Computed values

Task: estimate the r2SCAN+SOC result for the (100) surface of LaSH [P4/nmm] (16.3 Å film).
Answer: ionization energy 3.87 eV

Task: estimate the WC result for an isolated sheet of HfSSe [P21/m] (2 monolayers).
Answer: ionization energy 5.78 eV

Q: What does DFT-r2SCAN give for the (100) surface of stannite Cu2CdGeSe4 [I-42m] (11.5 Å film)?
A: The ionization energy is 5.83 eV.

Task: estimate the DFT-PBE result for the (11-20) surface of α-GeTe [R3m] (10.4 Å film).
Answer: ionization energy 4.58 eV

Q: What does PBE+D3(BJ) give for an isolated sheet of Hf4TiS10 [C2/m] (1 layer thick)?
A: The ionization energy is 6.20 eV.

Task: estimate the DFT-PBE result for the HfZrO4(010) surface [P21/m] (5.4 Å thick film).
Answer: ionization energy 5.88 eV

Q: What does HSE06@PBE give for a film with its surfaces parallel to the (10-11) planes of LiNbO3 (roughly 9 angstroms thick)?
A: The ionization energy is 8.52 eV.

Task: estimate the PBE0@PBE result for the InAl2N3(110) surface [Cmc21] (14.7 Å thick film).
Answer: ionization energy 6.61 eV

Task: estimate the WC result for an isolated sheet of BiSbS2Te.
Answer: ionization energy 6.06 eV

Experiment gives MoS2 (2H monolayer, P63/mmc) an ionisation energy of 6.02 eV (monolayer, UPS).
Q: What does r2SCAN+rVV10 give for an isolated sheet of 3R-MoS2 [R3m] (3 monolayers) (remark: doubtful)?
A: The ionization energy is 5.45 eV.

Q: What does DFT-PBEsol give for the (11-20) surface of HgZnSSe [P3m1] (6.1 Å film)?
A: The ionization energy is 5.87 eV.

Measurements on SnO2 (P42/mnm) find an ionisation energy of 7.9 eV (valence band maximum relative to vacuum).
Task: estimate the PBE+D3(BJ) result for the (001) surface of rutile SnO2 [P42/mnm] (8.1 Å film).
Answer: ionization energy 6.27 eV

Q: What does DFT-r2SCAN give for a sheet of InGaSeTe [Cm] (1 layer) (remark: doubtful)?
A: The ionization energy is 5.62 eV.

When the (110) surface of GaP (F-43m) is measured, the ionisation energy is 6.01 eV ((110) face).
Task: estimate the DFT-PBE result for the (110) surface of zinc-blende GaP [F-43m] (5.8 Å film).
Answer: ionization energy 5.41 eV

Q: What does DFT-PBE give for a sheet of PbSnO2?
A: The ionization energy is 4.62 eV.

Task: estimate the DFT-r2SCAN result for the SnGeO4(100) surface [P-421m] (9.2 Å thick film).
Answer: ionization energy 8.37 eV

In the lab, GaN (P63mc) shows an ionisation energy of 7.5 eV (p-type; sum of electron affinity and band gap).
Q: What does DFT-r2SCAN give for the rocksalt GaN(001) surface (12.7 Å thick film)?
A: The ionization energy is 4.79 eV.

Task: estimate the DFT-PBEsol result for the (110) surface of chalcopyrite CuGaS2 [I-42d] (5.6 Å film).
Answer: ionization energy 5.52 eV

Experiment gives AgBr (Fm-3m) an ionisation energy of 6 eV (photoemission threshold).
Q: What does DFT-PBEsol give for the (11-20) surface of wurtzite AgBr [P63mc] (8.7 Å film)?
A: The ionization energy is 6.06 eV.

Task: estimate the DFT-PBEsol result for the AgCuCl2(11-20) surface [P3m1] (7.9 Å thick film).
Answer: ionization energy 5.52 eV

Q: What does DFT-PBE give for the CsGaS2-mC16(001) surface (11.0 Å thick film)?
A: The ionization energy is 5.24 eV.

Q: What does DFT-PBE give for the SnPbSeTe(100) surface [P4/nmm] (6.6 Å thick film)?
A: The ionization energy is 4.30 eV.

Q: What does revTPSS give for the MgHgTe2(11-20) surface [R3m] (4.6 Å thick film)?
A: The ionization energy is 5.53 eV.

Task: estimate the r2SCAN+rVV10 result for a sheet of 1T-PtSe2 [P-3m1] (1 layer).
Answer: ionization energy 5.97 eV

Q: What does DFT-PBEsol give for the Al4P3As(010) surface [Cm] (7.8 Å thick film)?
A: The ionization energy is 5.68 eV.

Experiment gives AlN (P63mc) an ionisation energy of 9.5 eV (air-exposed epitaxial film, unchanged after sputter and anneal, synchrotron ARUPS).
Q: What does PBE0@PBE give for the AlN(110) surface [F-43m] (6.2 Å thick film)?
A: The ionization energy is 7.07 eV.

Q: What does DFT-HSE06 give for the zincblende AlP(110) surface [F-43m] (11.7 Å thick film)?
A: The ionization energy is 6.22 eV.

Task: estimate the DFT-HSE06 result for an isolated sheet of 2H-WTe2 [P63/mmc] (1 layer thick).
Answer: ionization energy 5.01 eV

Q: What does PBEsol+D3(BJ) give for an isolated sheet of MgSn5O6 [Pmm2] (2 monolayers) (remark: doubtful)?
A: The ionization energy is 4.64 eV.

Q: What does DFT-r2SCAN give for an isolated sheet of Mo2NbReS8?
A: The ionization energy is 6.07 eV.

Task: estimate the DFT-PBE result for the Hg5S3Te2(11-20) surface [R3m] (4.4 Å thick film).
Answer: ionization energy 5.32 eV

Q: What does DFT-r2SCAN give for the GaAlAsBi(11-20) surface [R3m] (12.6 Å thick film)?
A: The ionization energy is 4.60 eV.